Calculated properties

With PBE0, we obtain for SiH3Br (space group Cmc21) (at 4 GPa) a calculated smallest direct gap of 6.464 eV.
Calculations on ordered SnSe0.5Te0.5 (space group Pmm2) (using the Pb2SeTe cell parameters) with r2SCAN yield a mean distance to the nearest neighbour of 2.956 Å and a mean distance from the Sn site to its 6 nearest neighbours of 3.215 Å.
With PBEsol, we obtain for Ca3SSe2 (space group P-3m1) a bulk modulus of 55 GPa.
Calculations on magnetite (Fe3O4) (space group Fd-3m) (+1.5% uniaxial strain along [001]) with HSE06 yield a calculated band gap of 0.00 eV.
Calculations on CdSrS2O8 (space group R-3) (using the SrMgS2O8 cell parameters) with r2SCAN yield a lowest optical phonon at the zone centre (negative if imaginary) of 94.38 cm⁻¹, a mean electronic relative permittivity of 2.889, a long-wavelength refractive index (mean over directions) of 1.700 and a birefringence (extraordinary less ordinary index) of -0.011.
Calculations on Sc3N2 (space group P-3m1) ((0001) in-plane biaxial strain of +1%) with v2-sregTM yield a density of states within about 0.2 eV of the Fermi level of 0.324 states/eV per atom.
Calculations on Al6Si5 (space group R-3c) ((0001) in-plane biaxial strain of -2.4%) with MACE-MPA-0 (machine-learned potential) yield a volume of 18.9 Å³/atom.
With rev-vdW-DF2, we obtain for RuCrZrTa (space group P4mm) a net magnetic moment of 0.14 μB/atom.
Calculations on ordered In0.5Ga0.5Se (space group R-3m) with MS2 (remark: doubtful: it includes the strain energy of another functional's geometry) yield a formation energy of -0.39 eV/atom.
Calculations on zinc-blende Si0.5Ge0.5 (uniaxially strained by +2.4% along [001]) with PET-OMAD-S (machine-learned potential) yield an energy relative to the unstrained cell of 3.528 meV/atom and a uniaxial stress, positive in tension of 2.255 GPa.
Calculations on Ca2SSe (space group R-3m) with PBEsol (remark: without LO-TO splitting) yield a highest zone-center phonon frequency of 265 cm-1.
Experimentally, unstrained ZnLiAs (F-43m) has a band gap of 1.51 eV (300 K, optical absorption edge). With DD-r2SCANH, we obtain for ZnLiAs (space group F-43m) (using the LiZnP cell parameters) a calculated smallest direct gap of 2.292 eV.
With r2SCAN+D3(BJ)-ATM, we obtain for CdMg2CaO4 (space group Cmmm) a lowest optical phonon at the zone centre (negative if imaginary) of 91.90 cm⁻¹, a mean electronic relative permittivity of 3.692 and a long-wavelength refractive index (mean over directions) of 1.922.
With PBEsol, we obtain for SnGaZn2Cd4La2 (space group C222) (remark: without LO-TO splitting) a highest zone-center phonon frequency of 202 cm-1.
With r2SCAN, we obtain for SrBaPF (space group P4/nmm) a formation energy of -2.22 eV/atom.
Calculations on Ge3S2Se4 (space group P3m1) with rVV10 yield a density of 4.866 g/cm³, a mean distance to the nearest neighbour of 2.565 Å, a lattice constant a of 3.620 Å, a lattice constant c of 17.98 Å and a mean distance from the Ge site to its 6 nearest neighbours of 2.574 Å.
With PBEsol+DMFT, we obtain for RuYNaH6 (space group F-43m) ((111) in-plane biaxial strain of -1.6%) a largest lasting moment of a d shell in the paramagnet of 0.000 μB and a largest instantaneous moment of a d shell of 1.278 μB.
Calculations on Au2Mg2Ba (space group I4/mmm) with PET-OMat-S (machine-learned potential) yield a volume of 25.9 Å³/atom.
With rVV10, we obtain for 1T-HfTe2 (space group P-3m1) (at 0.5 GPa) a density of states within about 0.2 eV of the Fermi level of 0.272 states/eV per atom and a mean Fermi velocity of 4.006 10⁵ m/s.
Experiment gives SiO2 (P42/mnm) a highest zone-centre phonon of 966.2 cm⁻¹ (Raman). Calculations on SiO2 (space group I-4) with PBEsol (remark: without LO-TO splitting) yield a highest zone-center phonon frequency of 1162 cm-1.
Calculations on RbNaLi2Te2 (space group P4mm) with PBEsol yield a bulk modulus of 18 GPa.
Calculations on PdSr2 (space group I4/mcm) with OFR2 (remark: doubtful: it includes the strain energy of another functional's geometry) yield a formation energy of -0.36 eV/atom.
With r2SCAN, we obtain for Zr3ScO (space group Pm-3m) a density of states within about 0.2 eV of the Fermi level of 0.976 states/eV per atom, a Drude plasma energy (mean over directions) of 4.171 eV and a resistivity times mean free path, ρλ (mean over directions) of 10.25 10⁻¹⁶ Ω m².
With r2SCAN, we obtain for Ti4Rh (space group R-3m) a density of states within about 0.2 eV of the Fermi level of 0.977 states/eV per atom, a Drude plasma energy (mean over directions) of 3.345 eV, a Drude plasma energy (in the basal plane) of 3.474 eV, a resistivity times mean free path, ρλ (mean over directions) of 11.57 10⁻¹⁶ Ω m², a resistivity times mean free path, ρλ (in the basal plane) of 10.02 10⁻¹⁶ Ω m² and a resistivity times mean free path, ρλ (along c) of 16.72 10⁻¹⁶ Ω m².